{"compound": "InGaAsSb", "space_group": "P3m1", "method": "PBE", "unit-cell edge length a [angstrom]": 4.371, "cell parameter along the c axis [angstrom]": 7.264}
{"compound": "(10-10)-oriented wurtzite ZnTe surface", "system": "t_film = 15.1 Å", "method": "PBE0@PBE", "electron affinity (EA) [eV]": 3.11, "measured": "ZnTe (cubic, F-43m): electron affinity = 3.5 eV"}
{"compound": "orthorhombic Cd4ZnTe5 (cadmium zinc telluride)", "space_group": "Imm2", "method": "PBE", "formation energy [eV atom⁻¹]": -0.46}
{"compound": "Pt2GeSi", "system": "film, in (100) orientation,, approximately 8 Å in thickness, {110}-oriented in the parent tetragonal frame, tin in place of the outermost germanium", "method": "r²SCAN", "electron work function [eV]": 4.44}
{"compound": "AlN", "system": "sheet", "method": "LDA", "electron affinity (EA) [eV]": 2.70}
{"compound": "trigonal CaGaAl2As (calcium gallium aluminum arsenide)", "space_group": "P3m1", "system": "(11-20) facet, t_film = 8.5 Å", "method": "PET-OMat-S (machine-learned potential)", "specific surface energy [J/m^2]": 0.65}
{"compound": "Th5Bi3", "space_group": "P63/mcm", "system": "La substituting for Th (8-fold site), 1 in 20", "method": "PBEsol", "substitution energy [eV]": -0.49}
{"compound": "rhombohedral PbCdTe2 (lead cadmium telluride)", "space_group": "R3m", "method": "MACE-MPA-0+D3(BJ) (machine-learned potential)", "remark": "doubtful: it relaxed to a cell whose proportions differ from the given one's by over 8%; without LO-TO splitting", "maximum zone-center phonon frequency (no LO-TO splitting) [cm^-1]": 160}
{"compound": "monoclinic GaAl4P5 (gallium aluminum phosphide)", "space_group": "Cm", "system": "neutral Cu interstitial (Cu_i), 30-atom supercell", "method": "LDA", "calculated largest spacing between adjacent energy levels near the Fermi level [eV]": 1.407, "calculated highest occupied to lowest unoccupied eigenvalue gap [eV]": 0.000}
{"compound": "orthorhombic MgZn2O3 (magnesium zinc oxide)", "space_group": "Imm2", "system": "(0 1 0) facet, t_film = 14.7 Å", "method": "HSE06", "ionization potential [eV]": 7.11}
{"compound": "Mn6MgInC2", "space_group": "Fm-3m", "method": "LDA", "average DOS within approximately ±0.4 eV of the Fermi level [states/eV per atom]": 1.024, "electron spin polarization in an energy window around E_F [%]": -21.27, "maximum spin magnetic moment on a single atom [Bohr magnetons]": 1.357}
{"compound": "(0 0 1)-oriented rock-salt NiH surface", "system": "t_film = 7.4 Å", "method": "PBEsol", "remark": "doubtful", "average DOS within approximately ±0.2 eV of the Fermi level [states/eV per atom]": 0.501}
{"compound": "tetragonal Fe-Co-Ni compound FeCoNi", "space_group": "I4mm", "method": "PET-OMat-S (machine-learned potential)", "formation energy [eV atom⁻¹]": -0.01}
{"compound": "trigonal Mo2SSe2Te", "space_group": "P3m1", "system": "neutral missing Se atom (v_Se) (site 2 of 2), 24-atom supercell", "method": "PBE+D3(BJ)", "remark": "doubtful", "total spin moment m_s of the cell [Bohr magnetons]": 0.123, "maximum spin magnetic moment on a single atom [Bohr magnetons]": 0.032}
{"compound": "monoclinic Ti-Nb-Al compound TiNbAl6", "space_group": "C2/m", "method": "PBEsol", "average DOS within approximately ±0.4 eV of the Fermi level [states/eV per atom]": 0.322}
{"compound": "(11-20)-oriented trigonal Pb2SSe surface", "space_group": "P3m1", "system": "t_film = 8.4 Å", "method": "HSE06", "calculated bandgap [eV]": 1.33, "measured": "bulk PbS0.5Se0.5 (alloy, Fm-3m): band gap = 0.33 eV (300 K)"}